First-principles data

Formula & Symmetry & System & Functional & Remark & Result & experiment \\
\hline
AlPd & R-3m, rhombohedral & - & PET-OMAD-S (machine-learned potential) & - & volume 14.1 Å³ per atom & - \\
zincblende BeO & - & - & r2SCAN meta-GGA & - & mean lattice thermal conductivity at 300 K 423.4 W/(m K); mean lattice thermal conductivity at 300 K with a single isotope of each element 435.5 W/(m K) & BeO (P63mc): thermal conductivity 240 W/(m K) (substrate ceramic) \\
Cd4MgSeTe4 & Imm2, orthorhombic & - & HSE06 hybrid DFT & - & lowest optical phonon at the zone centre (negative if imaginary) 31.67 cm⁻¹ & - \\
MoPt5 & Cmmm, orthorhombic & - & HSE06 hybrid DFT & - & lowest optical phonon at the zone centre (negative if imaginary) 91.13 cm⁻¹ & - \\
F2O6P2S & P-3, trigonal & - & r2SCAN+D3(BJ) & without LO-TO splitting & top optical phonon 1056 cm⁻¹ & - \\
HgOTe3Zn3 & R3m, rhombohedral & - & r2SCAN meta-GGA & - & density 6.414 g/cm³; mean distance to the nearest neighbour 2.426 Å; lattice constant a 4.186 Å; lattice constant c 40.71 Å; mean distance from the O site to its 4 nearest neighbours 2.309 Å & - \\
AuPd3W2 & Pmm2, orthorhombic & - & DFT (PBEsol) & - & volume 15.0 Å³ per atom & - \\
AgCaGaSr & F-43m, cubic & - & PET-OMAD-S (machine-learned potential) & - & volume 26.2 Å³ per atom & - \\
Ca3PbS4 & P4/mmm, tetragonal & - & DFT (PBEsol) & doubtful & mean electronic relative permittivity 7.873; long-wavelength refractive index (mean over directions) 2.806 & - \\
BaO8P2Si & C2/m, monoclinic & under an applied pressure of 6 GPa & DFT (PBEsol) & - & volume 11.6 Å³ per atom & - \\
Cu2MnS2Se2Ti & Fmm2, orthorhombic & - & HSE06 hybrid DFT & not the ground state & calculated band gap 1.57 eV & - \\
TaRu2Ti & Fm-3m & - & BEEF-vdW & - & volume 15.4 Å³ per atom & - \\
Cs2F6RbRh & R-3, rhombohedral & - & r2SCAN meta-GGA & doubtful & elastic Debye temperature 223.1 K & - \\
Ba2ScTaO6 & I4/mmm & on the lattice of Ba2YTaO6 & RS-DDH & - & calculated smallest direct gap 5.011 eV & unstrained Ba2ScTaO6 (Fm-3m): band gap 4.66 eV (powder, diffuse reflectance) \\
AlLaZn & Imm2, orthorhombic & - & DFT (PBEsol) & without LO-TO splitting & top optical phonon 269 cm⁻¹ & - \\
CdLa2SiO6 & R-3 & - & MACE-MPA-0 (machine-learned potential) & - & shear modulus (Hill average) 39.15 GPa; Young's modulus (Hill average) 107.4 GPa; elastic constant C11 220.5 GPa; elastic constant C12 106.9 GPa; elastic constant C13 87.56 GPa; elastic constant C33 253.3 GPa & - \\
PbSnSSe & P2/m & +1.6% biaxial strain in the (010) plane, other dimensions held & MACE-MPA-0 (machine-learned potential) & - & energy relative to the unstrained cell 4.767 meV/atom; mean in-plane stress, positive in tension 1.660 GPa & - \\
PdPtS8Sn2 & P-1, triclinic & +3.6% equibiaxial strain in (100) & rVV10 & - & energy relative to the unstrained cell 25.63 meV/atom; mean in-plane stress, positive in tension 5.084 GPa & - \\
Ag2Ga2SSe3 & C2, monoclinic & +0.8% equibiaxial strain in (001) & SevenNet-0 (machine-learned potential) & - & volume 25.0 Å³ per atom & - \\
AlAs2B4P3 & R3m, rhombohedral & - & DFT (PBEsol) & - & lowest optical phonon at the zone centre (negative if imaginary) 83.52 cm⁻¹ & - \\
Al3GaO4 & P1, triclinic & [001] axis strained uniaxially by +2.4% & r2SCAN meta-GGA & - & lowest optical phonon at the zone centre (negative if imaginary) 152.2 cm⁻¹; mean electronic relative permittivity 3.913; long-wavelength refractive index (mean over directions) 1.978 & - \\
Au2SbAsS4 & P1 & -3% biaxial strain in the (010) plane & HSE06 hybrid DFT & - & calculated band gap 1.69 eV & - \\
NaSSeY & Cmmm, orthorhombic & - & DFT (PBEsol) & - & transverse speed of sound in a polycrystal 2.898 km/s; elastic Debye temperature 335.4 K & - \\
W6MoRh & Cmmm & - & PET-MAD-S 1.6 (machine-learned potential) & - & shear modulus (Hill average) 118.5 GPa; Young's modulus (Hill average) 306.8 GPa; Poisson's ratio (Hill average) 0.294; longitudinal speed of sound in a polycrystal 4.841 km/s; transverse speed of sound in a polycrystal 2.615 km/s; elastic Debye temperature 347.9 K & - \\